First-principles data

Ta$_2$NbN$_3$ (space group Amm2, orthorhombic) by MACE-MPA-0 (machine-learned potential) -> volume 10.9 Å³ per atom
Rb₂KAsCl₆ (space group Fm-3m, cubic) by SevenNet-l3i5+D3(BJ) (machine-learned potential) -> volume 31.6 Å³ per atom
Ca$_2$Mg$_2$OF$_6$ (space group Pmmn, orthorhombic) by LDA -> volume 12.0 Å³ per atom
MnCoB$_4$ (space group Pmm2, orthorhombic) by PBEsol -> volume 7.6 Å³ per atom
ordered Mg$_{0.5}$Zn$_{0.5}$O (space group Pmc2$_1$, orthorhombic) by r2SCAN -> volume 11.8 Å³ per atom
galena (PbS) (space group Fm$\bar{3}$m, cubic) by r2SCAN -> volume 26.7 Å³ per atom [experiment: volume 25.98 Å³/atom (200 K, diffraction)]
Lu$_2$Pd$_2$In (space group P4/mbm, tetragonal) by PET-OMat-S (machine-learned potential) -> volume 21.2 Å³ per atom
BiSbSeTe2 (space group R3m) by PBE+D3 -> volume 31.9 Å³ per atom
TiSi$_3$O$_8$ (space group P3m1, trigonal) by SevenNet-l3i5 (machine-learned potential) -> volume 19.0 Å³ per atom
InGa2Al3P6 (space group Cm) by GFN1-xTB (tight binding) -> volume 22.4 Å³ per atom
SbI$_3$F$_8$ (space group P$\bar{1}$, triclinic) by PBE+D3(BJ) (remark: doubtful) -> volume 22.2 Å³ per atom
dhcp Co by PBE -> volume 10.8 Å³ per atom [experiment: Co (Fm-3m): volume 11.17 Å³/atom (diffraction)]